Task: estimate the r2SCAN result for the lanthanum scandium sulfide La3ScS [Pm-3m] (remark: without LO-TO splitting).
Answer: ω_max(Γ) 322 1/cm

Q: What does PET-OMAD-S (machine-learned potential) give for Ga4AlBN6 [R3] (remark: without LO-TO splitting)?
A: The ω_max(Γ) is 783 1/cm.

Task: estimate the HSE06 result for 1T-PdSe2 [P-3m1] (+0.75% shear strain between [0001] and [1-100]) (remark: without LO-TO splitting).
Answer: ω_max(Γ) 248 1/cm
Experimentally, unstrained PdSe2 (orthorhombic puckered pentagonal layered, Pbca) has a highest zone-centre phonon of 271.5 cm⁻¹ (300 K, Raman).

Q: What does MACE-MPA-0 (machine-learned potential) give for the zirconium hafnium nitride Zr2HfN3 [Immm] (remark: without LO-TO splitting)?
A: The ω_max(Γ) is 483 1/cm.

Task: estimate the MACE-MPA-0 (machine-learned potential) result for NiAs-type CrTe [P63/mmc] (remark: without LO-TO splitting).
Answer: ω_max(Γ) 191 1/cm

Q: What does r2SCAN give for K2HfCl2I4 [C2/m] (-1.2% strain applied along the [001] axis) (remark: without LO-TO splitting)?
A: The ω_max(Γ) is 294 1/cm.

Task: estimate the MACE-MPA-0 (machine-learned potential) result for the sodium indium ruthenium hydride NaInRuH6 [P312] (remark: without LO-TO splitting).
Answer: ω_max(Γ) 1932 1/cm

Q: What does r2SCAN give for Zn2GaAl [C2/m] (remark: without LO-TO splitting)?
A: The ω_max(Γ) is 267 1/cm.

Q: What does LDA give for CCl2F2 [Fdd2] (at 6 GPa) (remark: doubtful: it relaxed to a cell whose proportions differ from the given one's by over 8%; without LO-TO splitting)?
A: The ω_max(Γ) is 1093 1/cm.

Task: estimate the r2SCAN result for MgSc2In intermetallic [Pmmm] (remark: without LO-TO splitting).
Answer: ω_max(Γ) 256 1/cm

Task: estimate the r2SCAN result for D019 WCo3 ((10-10) biaxial strain, ε = +1.5%) (remark: without LO-TO splitting).
Answer: ω_max(Γ) 303 1/cm

Q: What does HSE06 give for Rb3BAs2 [C2/c] (at 4.5 GPa) (remark: without LO-TO splitting)?
A: The ω_max(Γ) is 1048 1/cm.

Task: estimate the HSE06 result for LaY2NC2 [P-3m1] ((0001) biaxial strain, ε = +2%) (remark: without LO-TO splitting).
Answer: ω_max(Γ) 464 1/cm

Task: estimate the PBEsol result for the chromium copper telluride CrCuTe4 [P2/m] (remark: without LO-TO splitting).
Answer: ω_max(Γ) 249 1/cm

Q: What does PBEsol give for ordered In0.5Ga0.5Sb0.75As0.25 [P3m1] ((0001) biaxial strain, ε = -3%) (remark: without LO-TO splitting)?
A: The ω_max(Γ) is 221 1/cm.

Task: estimate the HSE06 result for RbMgCl3 [Pm-3m] (+1% biaxial strain in the (110) plane) (remark: without LO-TO splitting).
Answer: ω_max(Γ) 246 1/cm

Task: estimate the PBEsol result for Nb2Mo3 intermetallic [R-3m] (remark: without LO-TO splitting).
Answer: ω_max(Γ) 248 1/cm

Q: What does HSE06 give for Nb2RuNi intermetallic [P4/mmm] (remark: without LO-TO splitting)?
A: The ω_max(Γ) is 258 1/cm.

Task: estimate the r2SCAN result for AuSnBi [F-43m] (remark: without LO-TO splitting).
Answer: ω_max(Γ) 88 1/cm

Task: estimate the r2SCAN result for ordered BaSn0.5Ge0.5 [Amm2] ((001) biaxial strain, ε = +0.75%) (remark: without LO-TO splitting).
Answer: ω_max(Γ) 160 1/cm

Q: What does SevenNet-0 (machine-learned potential) give for the scandium nickel germanide ScNi2Ge2 [I4/mmm] (at the lattice parameters of ScNi2Si2) (remark: without LO-TO splitting)?
A: The ω_max(Γ) is 299 1/cm.

Q: What does PBEsol give for Zn2Pb3S3Se2 [R-3m] (remark: without LO-TO splitting)?
A: The ω_max(Γ) is 240 1/cm.

Q: What does N12 give for the copper magnesium platinum antimonide CuMgPtSb [F-43m] (remark: without LO-TO splitting)?
A: The ω_max(Γ) is 227 1/cm.

Task: estimate the PET-OMat-S (machine-learned potential) result for MgSiO3 post-perovskite [Cmcm] (+1.12% shear strain between [010] and [100]) (remark: without LO-TO splitting).
Answer: ω_max(Γ) 785 1/cm
In the lab, unstrained MgSiO3 (R-3) shows a highest zone-centre phonon of 802 cm⁻¹ (powder, 293 K, Raman spectroscopy).

Task: estimate the PET-OMat-S (machine-learned potential) result for V5Ni [Cmmm] (at 6 GPa) (remark: without LO-TO splitting).
Answer: ω_max(Γ) 306 1/cm

Task: estimate the r2SCAN result for the calcium cadmium zinc selenide CaCdZn3Se5 [Imm2] (remark: without LO-TO splitting).
Answer: ω_max(Γ) 281 1/cm

Task: estimate the rVV10 result for stibnite Sb2S3 [Pnma] (remark: without LO-TO splitting).
Answer: ω_max(Γ) 313 1/cm

Task: estimate the PET-OMat-S (machine-learned potential) result for In5As3SO2 [Pmm2] (+1.6% [100] uniaxial strain, lateral dimensions fixed) (remark: without LO-TO splitting).
Answer: ω_max(Γ) 466 1/cm

Q: What does HSE06 give for the gold arsenide Au2As [Fm-3m] (remark: without LO-TO splitting)?
A: The ω_max(Γ) is 105 1/cm.

Q: What does HSEsol+SOC give for Ag2HgSiSeTe3 [Cm] (remark: without LO-TO splitting)?
A: The ω_max(Γ) is 398 1/cm.

Task: estimate the HSE06 result for rhombohedral bismuth ferrite [R3c] (remark: without LO-TO splitting).
Answer: ω_max(Γ) 675 1/cm
Measurements on it find a highest zone-centre phonon of 525 cm⁻¹ (rhombohedral R3c, bulk sample, E mode, Raman spectroscopy).

Task: estimate the PBEsol result for Cu2ZrSTe2 [C2/m] (remark: without LO-TO splitting).
Answer: ω_max(Γ) 308 1/cm